{"compound": "orthorhombic yttrium fluoride", "method": "PBE+D3", "lattice constant a [Å]": 6.292, "b-axis length [Å]": 6.906, "c [Å]": 4.532, "expt.": "a = 6.353, b = 6.85, c = 4.393 Å (diffraction, on the paper's own axes)"}
{"compound": "Ca3Fe2Si3O12", "space_group": "Ia-3d", "method": "HSE06+D3", "incompressibility [GPa]": 161, "expt.": "bulk modulus 159 GPa (andradite, single crystal, isothermal, static compression)"}
{"compound": "orthorhombic lanthanum indate", "method": "r2SCAN0", "computed smallest direct gap [eV]": 5.62}
{"compound": "lithium gallate", "space_group": "Pna21", "method": "AM05", "computed VBM–CBM gap [eV]": 3.36, "expt.": "band gap 5.2 eV"}
{"compound": "rocksalt uranium monoxide", "method": "r2SCAN+D4", "net spin moment [μB/atom]": 1.07}
{"compound": "Ag2In2GeSe6", "space_group": "Cc", "method": "RPBE", "V/N [Å^3/atom]": 29.8, "expt.": "volume 25.76 Å³/atom (diffraction)"}
{"compound": "kagome Fe3Sn2", "method": "rVV10", "V/N [Å^3/atom]": 16.5}
{"compound": "alpha-CsCl", "space_group": "Pm-3m", "method": "PBE0", "remark": "without LO-TO splitting", "highest Γ-point phonon frequency [cm^-1]": 81, "expt.": "CsCl (Pm-3m): highest zone-centre phonon 101 cm⁻¹ (film, far-infrared transmission)"}